hexagonal NaNbSe2 (space group P-6m2, no. 187) (on the lattice of NaNbS2) was studied in MGGAC, where its calculated E_g^dir equals 1.720 eV.

Within HSE06, monoclinic O8Sr2Ti3 (space group C2/m, no. 12) is found to have a threshold energy for strong absorption (10 per micrometer) of 4.871 eV, a reflectance at 589 nm of 12.35 %, an index of refraction at 589 nm of 2.084, an absorption index k at 589 nm of 0.000, an index of refraction at 193 nm of 2.022 and an absorption index k at 193 nm of 0.936.

trigonal AlAs3In5Sb3 (space group P3m1, no. 156) was studied in MACE-MPA-0 (machine-learned potential), where its V/N equals 31.8 Å³ per atom.

NaPbTiBiO6 (space group F-43m) was studied in r2SCAN, where its V/N equals 13.0 Å³ per atom.

Within optPBE-vdW, CrPt6Bi (space group P4/mmm) is found to have a density of electronic states g(E) within roughly 0.2 eV on either side of the Fermi level of 1.079 states/eV per atom, a spin polarisation near the Fermi level of 53.05 % and a largest on-site spin moment of 2.898 Bohr magnetons.

Within optB88-vdW, cinnabar-type HgSe (space group P3221) (+3.6% shear strain between [11-20] and [1-100]) is found to have a calculated bandgap energy of 0.73 eV. In experiments on unstrained HgSe (F-43m), the band gap is 0.0 eV (zero-gap material).

tetragonal MgPb4Se4Te (space group I4mm, no. 107) was studied in PBEsol, where its formation energy from the elements equals -0.58 eV/atom.

Within optB88-vdW, monoclinic AlGaInSe3 (space group Cm, no. 8) (on the lattice of InGaAlTe3) is found to have a calculated E_g^dir of 0.771 eV.

Within HSEsol, trigonal STaTe3Ti (space group P3m1, no. 156) is found to have a calculated bandgap energy of 0.00 eV.

monoclinic AlSe4W (space group C2/m, no. 12) was studied in mBJ, where its reflectance at 589 nm equals 40.74 %, its index of refraction at 589 nm equals 2.939, its absorption index k at 589 nm equals 2.079, its index of refraction at 193 nm equals 1.979 and its absorption index k at 193 nm equals 1.948.

orthorhombic BaBiCuSeTe2 (space group Cmc21, no. 36) was studied in PBEsol, where its m_h* (harmonic average over directions) equals 0.545 m₀.

Within r2SCAN, monoclinic wolframite-type CuO4W (space group P2/c, no. 13) (remark: not the ground state) is found to have a largest on-site spin moment of 0.707 Bohr magnetons. Measurements on CuO4W (P-1) find an ordered moment of 0.67 μB (for Cu).

Within PBEsol, atokite (Pd3Sn) is found to have a V/N of 15.7 Å³ per atom. Experimentally, it has a volume of 15.61 Å³/atom (diffraction).

Within PET-OMat-S (machine-learned potential), monoclinic Hg4Mg2SSe4Te (space group Cm, no. 8) is found to have a lowest optical phonon frequency at Γ (imaginary shown as negative) of 22.51 1/cm.

Within GAM, trigonal CoNiSb4V2 (space group P312, no. 149) is found to have a density of electronic states g(E) within roughly 0.4 eV on either side of the Fermi level of 0.854 states/eV per atom, a spin polarisation near the Fermi level of 12.95 % and a largest on-site spin moment of 2.248 Bohr magnetons.

hexagonal CTaTi2 (space group P63/mmc, no. 194) (at 5 GPa) was studied in r2SCAN+SOC, where its V/N equals 13.9 Å³ per atom.

Within r2SCAN, Ca2CoPt3 (space group C2/m) is found to have a calculated bandgap energy of 0.00 eV.

monoclinic CdPbSe3Sn (space group P21/m, no. 11) was studied in r2SCAN, where its electron effective mass m* equals 0.39 m₀.

Within rev-vdW-DF2, orthorhombic HfSe3 (space group Cmcm, no. 63) (+1% biaxial strain in the (010) plane, other dimensions held) is found to have a ΔE vs. the undeformed cell of 1.579 meV per atom and a ⟨σ_∥⟩ (tension positive) of 1.223 GPa.

Within rVV10, C2H2N6O4 (space group P21/c) (at 1.5 GPa) (remark: without LO-TO splitting) is found to have a highest Γ-point phonon frequency of 3112 1/cm.

tetragonal Ba2F2IrNb2Rh (space group P-4m2, no. 115) (on the lattice of Ba2IrRhSb2F2) was studied in r2SCAN, where its density of electronic states g(E) within roughly 0.2 eV on either side of the Fermi level equals 1.002 states/eV per atom.

hexagonal Bi2CaO6Sn (space group P-6m2, no. 187) was studied in HSE06, where its calculated E_g^dir equals 2.233 eV.

orthorhombic AsSc5Te4 (space group Immm, no. 71) was studied in MACE-MPA-0 (machine-learned potential), where its V/N equals 24.6 Å³ per atom.

Within rVV10, hexagonal Ca4CuPdZn2 (space group P-6m2, no. 187) is found to have a B_0 of 30 GPa.